| formula | symmetry | system | theory | result | experimental value |
|---|---|---|---|---|---|
| ordered Zr0.5Ti0.5C | P4/nmm, tetragonal | 2 + 2 superlattice | PET-OMat-S (machine-learned potential) | shear modulus (VRH average) 158.7 GPa; VRH Young's modulus 384.1 GPa; νH 0.210; longitudinal wave speed cL in a polycrystal 8.662 km s⁻¹; transverse wave speed cT in a polycrystalline solid 5.247 km s⁻¹; θD from elastic constants 759.5 K | - |
| beta-CsCl | - | - | PBE | shear modulus (VRH average) 6.14 GPa; VRH Young's modulus 15.78 GPa; stiffness matrix element C11 26.96 GPa; stiffness matrix element C12 4.94 GPa; stiffness matrix element C44 4.06 GPa | CsCl (Pm-3m): shear modulus 10 GPa; CsCl (cubic, Pm-3m): Young's modulus 25 GPa (polycrystal, 293 K) |
| potassium tantalum oxide (KTaO3) | Pm-3m, cubic | - | r2SCAN+rVV10 | shear modulus (VRH average) 136.6 GPa; VRH Young's modulus 338.1 GPa; stiffness matrix element C11 473.3 GPa; stiffness matrix element C12 85.12 GPa; stiffness matrix element C44 107.7 GPa | shear modulus 124 GPa, Young's modulus 316 GPa, C11 431 GPa (cubic, single crystal, 298 K), C12 102.7 GPa (cubic perovskite, single crystal, Brillouin scattering), C44 107.1 GPa |
| Ti-Al-Ru compound TiAl2Ru3 | P4/mmm, tetragonal | - | MACE-MPA-0 (machine-learned potential) | shear modulus (VRH average) 117.6 GPa; VRH Young's modulus 296.0 GPa; stiffness matrix element C11 386.3 GPa; stiffness matrix element C12 123.5 GPa; stiffness matrix element C13 104.0 GPa; stiffness matrix element C33 401.5 GPa | - |
| hcp Li | P63/mmc | - | PET-OMAD-S (machine-learned potential) | shear modulus (VRH average) 4.49 GPa; VRH Young's modulus 12.07 GPa; stiffness matrix element C11 18.71 GPa; stiffness matrix element C12 13.20 GPa; stiffness matrix element C13 6.33 GPa; stiffness matrix element C33 26.61 GPa | Li (bcc, Im-3m): Young's modulus 11.7 GPa; Li (phase not stated): shear modulus 4.24 GPa (83 K) |
| Ti-Ag-Al compound Ti2AgAl | P3m1, trigonal | - | PET-MAD-S 1.6 (machine-learned potential) | shear modulus (VRH average) 19.89 GPa; VRH Young's modulus 55.61 GPa; stiffness matrix element C11 103.6 GPa; stiffness matrix element C12 88.44 GPa; stiffness matrix element C13 62.80 GPa; stiffness matrix element C33 193.1 GPa | - |
| zincblende HgSe | - | - | PBEsol | shear modulus (VRH average) 14.46 GPa; VRH Young's modulus 39.66 GPa; stiffness matrix element C11 61.55 GPa; stiffness matrix element C12 46.47 GPa; stiffness matrix element C44 22.32 GPa; νH 0.372 | shear modulus 14.8 GPa (isotropic average of measured elastic constants), C11 62.2 GPa (ultrasonic wave velocities), C12 44 GPa (cubic), C44 22 GPa (at 300 K, by pulse-echo sound-velocity measurements), Poisson's ratio 0.361 (isotropic average of measured elastic constants) |
| zincblende InP | F-43m, cubic | at 4 GPa | PET-OMAD-S (machine-learned potential) | shear modulus (VRH average) 29.84 GPa; VRH Young's modulus 80.01 GPa; stiffness matrix element C11 107.8 GPa; stiffness matrix element C12 71.49 GPa; stiffness matrix element C44 41.63 GPa; νH 0.341 | InP (F-43m) at ambient pressure: shear modulus 33 GPa, Young's modulus 95 GPa (polycrystal), C12 56.1 GPa (298 K), Poisson's ratio 0.36; InP (cubic ZnS structure, F-43m) at ambient pressure: C44 46 GPa; InP (zinc-blende, F-43m) at ambient pressure: C11 102.2 GPa (single crystal, 298 K, average of three measurements, ultrasound velocity) |